AgBO2 (C2/c) by MACE-MPA-0+D3(BJ) (machine-learned potential) -> V/N 12 Å3/atom
orthorhombic Sn₂InPt₃La₃ (Amm2) by MACE-MPA-0 (machine-learned potential) -> V/N 24 Å3/atom
orthorhombic MgCs₂Br₃Cl (Immm) by revPBE0 -> V/N 38 Å3/atom
tetragonal MoTi₂P₂ (P4/mbm) by PBEsol -> V/N 14 Å3/atom
Ni3Sb (Pm-3m) by r2SCAN -> V/N 13 Å3/atom [lab value: Ni3Sb (Pmmn): volume = 13.02 Å³/atom (diffraction)]
Ga2O3 (Pbcn) by r2SCAN+D3(BJ)-ATM -> V/N 9 Å3/atom [lab value: Ga2O3 (C2/m): volume = 10.44 Å³/atom (273 K, diffraction)]
monoclinic Mo₂SrS₆ (C2/m) by r2SCAN -> V/N 24 Å3/atom
tetragonal Sn₅AuP₄ (I4/mmm) by PBEsol -> V/N 21 Å3/atom
rhombohedral SnPbPo₂ (R3̄m) by PET-MAD-S 1.6 (machine-learned potential) -> V/N 36 Å3/atom
SrPt2Ge (P63/mmc) by PET-MAD-S 1.6 (machine-learned potential) -> V/N 22 Å3/atom
LaSi (P21/m) by PET-MAD-S 1.6 (machine-learned potential) -> V/N 26 Å3/atom [lab value: LaSi (Pnma): volume = 25.16 Å³/atom (diffraction)]
NbAu6Ni (P4/mmm) by r2SCAN -> V/N 17 Å3/atom